We ran Boltzmann equation in the hybrid HSE06 on SrTe3O8 (C2/c, no. 15) (temperature: 300) and found that its mean lattice thermal conductivity at 300 K by the Boltzmann equation in HSE06 is 4.32 W/(m K), its lattice thermal conductivity in its worst direction at 300 K by the Boltzmann equation in HSE06 is 2.91 W/(m K), its ratio of the best direction's lattice thermal conductivity to the worst's at 300 K by the Boltzmann equation in HSE06 is 2.25, its mean width of the phonons, as a share of their frequency, at 300 K by the Boltzmann equation in HSE06 is 1.50 % and its share of the lattice thermal conductivity that is tunnelling between modes at 300 K by the Boltzmann equation in HSE06 is 6.73 %.

We ran Boltzmann equation in the hybrid HSE06 on HP3-SiS2 (temperature: 300) and found that its mean lattice thermal conductivity at 300 K by the Boltzmann equation in HSE06 is 13.85 W/(m K), its lattice thermal conductivity in its worst direction at 300 K by the Boltzmann equation in HSE06 is 13.12 W/(m K), its ratio of the best direction's lattice thermal conductivity to the worst's at 300 K by the Boltzmann equation in HSE06 is 1.17 and its mean width of the phonons, as a share of their frequency, at 300 K by the Boltzmann equation in HSE06 is 0.57 %.

We ran Boltzmann equation in the hybrid HSE06 on C-type Er2Si2O7 (temperature: 300) and found that its mean lattice thermal conductivity at 300 K by the Boltzmann equation in HSE06 is 9.39 W/(m K), its lattice thermal conductivity in its worst direction at 300 K by the Boltzmann equation in HSE06 is 7.28 W/(m K), its ratio of the best direction's lattice thermal conductivity to the worst's at 300 K by the Boltzmann equation in HSE06 is 1.59, its mean width of the phonons, as a share of their frequency, at 300 K by the Boltzmann equation in HSE06 is 1.60 % and its share of the lattice thermal conductivity that is tunnelling between modes at 300 K by the Boltzmann equation in HSE06 is 2.40 %. Experiment gives Er2Si2O7 (C2/m) a thermal conductivity of 4.6 W/(m K) (polycrystal, 295 K, steady-state thermoreflectance).

We ran Boltzmann equation in the hybrid HSE06 on Ga2BaO4 (P21/m, no. 11) (temperature: 300) and found that its mean lattice thermal conductivity at 300 K by the Boltzmann equation in HSE06 is 5.45 W/(m K), its lattice thermal conductivity in its worst direction at 300 K by the Boltzmann equation in HSE06 is 3.37 W/(m K), its ratio of the best direction's lattice thermal conductivity to the worst's at 300 K by the Boltzmann equation in HSE06 is 2.19, its mean width of the phonons, as a share of their frequency, at 300 K by the Boltzmann equation in HSE06 is 3.33 % and its share of the lattice thermal conductivity that is tunnelling between modes at 300 K by the Boltzmann equation in HSE06 is 8.79 %.

When GeAs2 (Pbam, no. 55) (temperature: 300) is calculated with Boltzmann equation in the hybrid HSE06+D3 (remark: relaxed again to a volume 8% smaller than its try's), the mean lattice thermal conductivity at 300 K by the Boltzmann equation in HSE06 is 9.39 W/(m K), the lattice thermal conductivity in its worst direction at 300 K by the Boltzmann equation in HSE06 is 1.68 W/(m K), the ratio of the best direction's lattice thermal conductivity to the worst's at 300 K by the Boltzmann equation in HSE06 is 13.84, the mean width of the phonons, as a share of their frequency, at 300 K by the Boltzmann equation in HSE06 is 0.40 % and the share of the lattice thermal conductivity that is tunnelling between modes at 300 K by the Boltzmann equation in HSE06 is 1.00 %.

We ran Boltzmann equation in the hybrid HSE06+D3 on CaBi2Te4 (R-3m) (temperature: 300) and found that its mean lattice thermal conductivity at 300 K by the Boltzmann equation in HSE06 is 2.90 W/(m K), its lattice thermal conductivity in its worst direction at 300 K by the Boltzmann equation in HSE06 is 1.73 W/(m K), its ratio of the best direction's lattice thermal conductivity to the worst's at 300 K by the Boltzmann equation in HSE06 is 2.02 and its mean width of the phonons, as a share of their frequency, at 300 K by the Boltzmann equation in HSE06 is 1.18 %.

We ran Boltzmann equation in the hybrid HSE06 on Sn2TiO4 (P42/mbc, no. 135) (temperature: 300) and found that its mean lattice thermal conductivity at 300 K by the Boltzmann equation in HSE06 is 2.46 W/(m K), its lattice thermal conductivity in its worst direction at 300 K by the Boltzmann equation in HSE06 is 1.42 W/(m K), its ratio of the best direction's lattice thermal conductivity to the worst's at 300 K by the Boltzmann equation in HSE06 is 3.20, its mean width of the phonons, as a share of their frequency, at 300 K by the Boltzmann equation in HSE06 is 7.90 % and its share of the lattice thermal conductivity that is tunnelling between modes at 300 K by the Boltzmann equation in HSE06 is 24.00 %.

When ScAsTe (P4/nmm, no. 129) (temperature: 300) is calculated with Boltzmann equation in the hybrid HSE06 (remark: without scattering by electrons; metallic, and in good metals electrons carry most of the heat; the lattice part leaves out scattering by electrons, so may be too high), the mean lattice thermal conductivity at 300 K by the Boltzmann equation in HSE06 is 3.95 W/(m K), the lattice thermal conductivity in HSE06 at 300 K in the worst direction is 1.66 W/(m K) and the ratio of the lattice thermal conductivity in HSE06 at 300 K in the best direction to that in the worst is 3.07.

When In4Ba5Te4S7 (Imm2, no. 44) (temperature: 300) is calculated with Boltzmann equation in the hybrid HSE06, the mean lattice thermal conductivity at 300 K by the Boltzmann equation in HSE06 is 1.09 W/(m K), the lattice thermal conductivity in its worst direction at 300 K by the Boltzmann equation in HSE06 is 0.59 W/(m K), the ratio of the best direction's lattice thermal conductivity to the worst's at 300 K by the Boltzmann equation in HSE06 is 3.20, the mean width of the phonons, as a share of their frequency, at 300 K by the Boltzmann equation in HSE06 is 2.66 % and the share of the lattice thermal conductivity that is tunnelling between modes at 300 K by the Boltzmann equation in HSE06 is 11.51 %.

We ran Boltzmann equation in the hybrid HSE06 on double perovskite ScBa2SbO6 (temperature: 300) and found that its mean lattice thermal conductivity at 300 K by the Boltzmann equation in HSE06 is 8.32 W/(m K), its lattice thermal conductivity in its worst direction at 300 K by the Boltzmann equation in HSE06 is 8.32 W/(m K), its ratio of the best direction's lattice thermal conductivity to the worst's at 300 K by the Boltzmann equation in HSE06 is 1.00, its mean width of the phonons, as a share of their frequency, at 300 K by the Boltzmann equation in HSE06 is 1.56 % and its share of the lattice thermal conductivity that is tunnelling between modes at 300 K by the Boltzmann equation in HSE06 is 3.44 %.

When Zn2HgMgS4 (I-42m, no. 121) (temperature: 300) is calculated with Boltzmann equation in the hybrid HSE06, the mean lattice thermal conductivity at 300 K by the Boltzmann equation in HSE06 is 4.92 W/(m K), the lattice thermal conductivity in its worst direction at 300 K by the Boltzmann equation in HSE06 is 4.37 W/(m K), the ratio of the best direction's lattice thermal conductivity to the worst's at 300 K by the Boltzmann equation in HSE06 is 1.19, the mean width of the phonons, as a share of their frequency, at 300 K by the Boltzmann equation in HSE06 is 1.67 % and the share of the lattice thermal conductivity that is tunnelling between modes at 300 K by the Boltzmann equation in HSE06 is 2.42 %.

When rhombohedral perovskite AlPrO3 (temperature: 300) is calculated with Boltzmann equation in the hybrid HSE06, the mean lattice thermal conductivity at 300 K by the Boltzmann equation in HSE06 is 7.88 W/(m K), the lattice thermal conductivity in its worst direction at 300 K by the Boltzmann equation in HSE06 is 6.85 W/(m K), the ratio of the best direction's lattice thermal conductivity to the worst's at 300 K by the Boltzmann equation in HSE06 is 1.45, the mean width of the phonons, as a share of their frequency, at 300 K by the Boltzmann equation in HSE06 is 2.35 % and the share of the lattice thermal conductivity that is tunnelling between modes at 300 K by the Boltzmann equation in HSE06 is 7.75 %.

When Sc2CaTe4 (P2/m, no. 10) (temperature: 300) is calculated with Boltzmann equation in the hybrid HSE06, the mean lattice thermal conductivity at 300 K by the Boltzmann equation in HSE06 is 3.70 W/(m K), the lattice thermal conductivity in its worst direction at 300 K by the Boltzmann equation in HSE06 is 2.09 W/(m K), the ratio of the best direction's lattice thermal conductivity to the worst's at 300 K by the Boltzmann equation in HSE06 is 2.30, the mean width of the phonons, as a share of their frequency, at 300 K by the Boltzmann equation in HSE06 is 1.92 % and the share of the lattice thermal conductivity that is tunnelling between modes at 300 K by the Boltzmann equation in HSE06 is 3.48 %.

When SnMg2SiN4 (I-42m, no. 121) (temperature: 300) is calculated with Boltzmann equation in the hybrid HSE06, the mean lattice thermal conductivity at 300 K by the Boltzmann equation in HSE06 is 50.53 W/(m K), the lattice thermal conductivity in its worst direction at 300 K by the Boltzmann equation in HSE06 is 42.55 W/(m K), the ratio of the best direction's lattice thermal conductivity to the worst's at 300 K by the Boltzmann equation in HSE06 is 1.28 and the mean width of the phonons, as a share of their frequency, at 300 K by the Boltzmann equation in HSE06 is 0.35 %.

When Zn4MgO5 (Cm, no. 8) (temperature: 300) is calculated with Boltzmann equation in the hybrid HSE06, the mean lattice thermal conductivity at 300 K by the Boltzmann equation in HSE06 is 28.09 W/(m K), the lattice thermal conductivity in HSE06 at 300 K in the worst direction is 24.78 W/(m K), the ratio of the lattice thermal conductivity in HSE06 at 300 K in the best direction to that in the worst is 1.32, the mean width of the phonons, as a share of their frequency, in HSE06 at 300 K is 0.9 % and the share of the lattice thermal conductivity that is tunnelling between modes at 300 K by the Boltzmann equation in HSE06 is 1.39 %.

We ran Boltzmann equation in the hybrid HSE06 on wolframite-type TaInO4 (temperature: 300) and found that its mean lattice thermal conductivity at 300 K by the Boltzmann equation in HSE06 is 12.16 W/(m K), its lattice thermal conductivity in its worst direction at 300 K by the Boltzmann equation in HSE06 is 9.06 W/(m K), its ratio of the best direction's lattice thermal conductivity to the worst's at 300 K by the Boltzmann equation in HSE06 is 1.70, its mean width of the phonons, as a share of their frequency, at 300 K by the Boltzmann equation in HSE06 is 1.47 % and its share of the lattice thermal conductivity that is tunnelling between modes at 300 K by the Boltzmann equation in HSE06 is 2.86 %.

We ran Boltzmann equation in the hybrid HSE06 on AlGaSb2 (R3m, no. 160) (temperature: 300) and found that its mean lattice thermal conductivity at 300 K by the Boltzmann equation in HSE06 is 43.25 W/(m K), its lattice thermal conductivity in its worst direction at 300 K by the Boltzmann equation in HSE06 is 41.52 W/(m K), its ratio of the best direction's lattice thermal conductivity to the worst's at 300 K by the Boltzmann equation in HSE06 is 1.06, its mean width of the phonons, as a share of their frequency, at 300 K by the Boltzmann equation in HSE06 is 0.36 % and its share of the lattice thermal conductivity that is tunnelling between modes at 300 K by the Boltzmann equation in HSE06 is 0.12 %.

When Hf2CN4 (P-3m1, no. 164) (temperature: 300) is calculated with Boltzmann equation in the hybrid HSE06, the mean lattice thermal conductivity at 300 K by the Boltzmann equation in HSE06 is 3.36 W/(m K), the lattice thermal conductivity in its worst direction at 300 K by the Boltzmann equation in HSE06 is 3.31 W/(m K), the ratio of the best direction's lattice thermal conductivity to the worst's at 300 K by the Boltzmann equation in HSE06 is 1.02, the mean width of the phonons, as a share of their frequency, at 300 K by the Boltzmann equation in HSE06 is 4.29 % and the share of the lattice thermal conductivity that is tunnelling between modes at 300 K by the Boltzmann equation in HSE06 is 8.65 %.

We ran Boltzmann equation in the hybrid HSE06 on ZnHg2MgSe4 (I-4, no. 82) (temperature: 300) and found that its mean lattice thermal conductivity at 300 K by the Boltzmann equation in HSE06 is 1.31 W/(m K), its lattice thermal conductivity in its worst direction at 300 K by the Boltzmann equation in HSE06 is 1.29 W/(m K), its ratio of the best direction's lattice thermal conductivity to the worst's at 300 K by the Boltzmann equation in HSE06 is 1.06 and its mean width of the phonons, as a share of their frequency, at 300 K by the Boltzmann equation in HSE06 is 4.03 %.

When monoclinic Ga2S3 (temperature: 300) is calculated with Boltzmann equation in the hybrid HSE06, the mean lattice thermal conductivity at 300 K by the Boltzmann equation in HSE06 is 7.59 W/(m K), the lattice thermal conductivity in its worst direction at 300 K by the Boltzmann equation in HSE06 is 6.05 W/(m K), the ratio of the best direction's lattice thermal conductivity to the worst's at 300 K by the Boltzmann equation in HSE06 is 1.68, the mean width of the phonons, as a share of their frequency, at 300 K by the Boltzmann equation in HSE06 is 1.12 % and the share of the lattice thermal conductivity that is tunnelling between modes at 300 K by the Boltzmann equation in HSE06 is 1.30 %.

When WMg3N4 (Pmn21, no. 31) (temperature: 300) is calculated with Boltzmann equation in the hybrid HSE06, the mean lattice thermal conductivity at 300 K by the Boltzmann equation in HSE06 is 35.53 W/(m K), the lattice thermal conductivity in its worst direction at 300 K by the Boltzmann equation in HSE06 is 30.37 W/(m K), the ratio of the best direction's lattice thermal conductivity to the worst's at 300 K by the Boltzmann equation in HSE06 is 1.29, the mean width of the phonons, as a share of their frequency, at 300 K by the Boltzmann equation in HSE06 is 0.71 % and the share of the lattice thermal conductivity that is tunnelling between modes at 300 K by the Boltzmann equation in HSE06 is 0.67 %.